According to PBE+D3, cobalt thiophosphate (CoPS3) (C2/m) has a spin contribution to the Co magnetic moment of 0.71 μ_B. Measurements on it find an ordered moment of 3.36 μB (for Co, at 4 K, by neutron diffraction, on a single crystal).
At the B3LYP level, Co3O4 (Fd-3m) shows a spin contribution to the Co magnetic moment of 2.46 μ_B. In experiments on it, the ordered moment is 3.26 μB (spinel, for Co, 4.2 K, Co2+ on tetrahedral A sites).
At the optB86b-vdW level, cobalt monophosphide (CoP) (Pnma) shows a spin contribution to the Co magnetic moment of 0.00 μ_B.
According to r2SCAN+D3, cobalt(II) carbonate (CoCO3) (R-3c) (remark: D3 may have made this false) has a spin contribution to the Co magnetic moment of 2.58 μ_B.
At the BLYP level, perovskite potassium cobalt trifluoride shows a spin contribution to the Co magnetic moment of 2.50 μ_B. In experiments on it, the ordered moment is 3.3 μB (perovskite, for Co).
According to LAK, inverse spinel cobalt gallate (Imma) has a spin contribution to the Co magnetic moment of 2.59 μ_B.
According to B3LYP, Heusler Co2FeGe (Fm-3m) has a spin contribution to the Co magnetic moment of 1.57 μ_B and a spin contribution to the Fe magnetic moment of 3.23 μ_B. Experimentally, it has an ordered moment of 2.56 μB (for Fe, 5 K, powder neutron diffraction).
According to r2SCAN+D3, C15 TaCo2 (Fd-3m) has a spin contribution to the Co magnetic moment of 1.50 μ_B.